Sn6C5Ge (P3m1), at 4.5 GPa / DFT-PBEsol / density of states within about 0.4 eV of the Fermi level 0.183 states/eV per atom
tetragonal AgAu2N (#123), under biaxial strain of -1% in the (001) plane / HSE06+D3(BJ) (remark: doubtful: it includes the strain energy of another functional's geometry) / energy relative to the unstrained cell 3.208 meV/atom
ordered BaHf$_{0.25}$Zr$_{0.75}$O$_3$ (Im$\bar{3}$m) / DFT-PBE / calculated smallest direct gap 3.320 eV
AlB2-type WB2 (P6/mmm) / DFT-PBEsol / volume 8.7 Å³ per atom; vs experiment: volume = 8.03 Å³/atom (diffraction)
Pd$_3$YGe (P4mm), (001) plane strained biaxially by +3% / DFT-PBE / density of states within about 0.2 eV of the Fermi level 0.580 states/eV per atom / energy relative to the unstrained cell 9.862 meV/atom / mean in-plane stress, positive in tension 2.688 GPa
GeSi5 (P3m1) / DFT-HSE06 / calculated smallest direct gap 2.057 eV
ordered Si$_{0.5}$Ge$_{0.5}$ (P6$_3$/mmc) / DFT-PBE (remark: doubtful) / density of states within about 0.2 eV of the Fermi level 0.330 states/eV per atom
cubic BaF2 (Fm-3m) / DFT-PBE / lowest optical phonon at the zone centre (negative if imaginary) 166.4 cm⁻¹ / mean electronic relative permittivity 2.328 / long-wavelength refractive index (mean over directions) 1.526 / birefringence (extraordinary less ordinary index) 0.000; vs experiment: electronic permittivity = 2.12 (295 K, infrared reflectivity), refractive index = 1.474 (CaF2 structure, at 589 nm)
MoW$_2$TaN$_4$ (P$\bar{3}$m1), (0001) plane strained biaxially by -2.4% / DFT-r2SCAN / volume 9.9 Å³ per atom
Cu3Au-type Pt$_3$Mn / MACE-MPA-0 (machine-learned potential) / longitudinal speed of sound in a polycrystal 4.548 km/s / transverse speed of sound in a polycrystal 2.279 km/s / elastic Debye temperature 307.5 K
copper gallium sulfide (P6$_3$/mmc) / DFT-PBEsol / hole mass (harmonic mean over directions) 0.600 m_e / shear modulus (Hill average) 19.83 GPa / Young's modulus (Hill average) 54.79 GPa / elastic constant C11 99.27 GPa / elastic constant C12 40.60 GPa; vs experiment: CuGaS2 (phase not stated): hole mass = 0.69 m_e (average)
ordered WSe$_{1.75}$Te$_{0.25}$ (P3m1), (0001) plane strained biaxially by +1% / PBE+D3(BJ) / hole mass (harmonic mean over directions) 1.057 m_e / energy relative to the unstrained cell 2.680 meV/atom / mean in-plane stress, positive in tension 2.146 GPa
Li$_3$Ag$_2$F$_5$ (I4/mmm), at 4.5 gigapascals / PET-MAD-S 1.6 (machine-learned potential) (remark: doubtful: it relaxed to a cell whose proportions differ from the given one's by over 8%) / volume 10.1 Å³ per atom
CdSnSeTe (Pm), at the lattice parameters of SnGeSeTe / DFT (LDA) / density of states within about 0.2 eV of the Fermi level 0.167 states/eV per atom / mean Fermi velocity 6.978 10⁵ m/s
ordered Hf$_{0.8}$Zr$_{0.2}$C (I4/mmm) / PET-OMat-S (machine-learned potential) / shear modulus (Hill average) 165.3 GPa / Young's modulus (Hill average) 400.6 GPa / elastic constant C11 447.0 GPa / elastic constant C12 141.6 GPa / elastic constant C13 106.0 GPa / elastic constant C33 482.2 GPa
NiVSi (F$\bar{4}$3m), shear strain of +3.38% between the [001] and [110] directions / DFT-r2SCAN / magnetic moment 0.33 μB per atom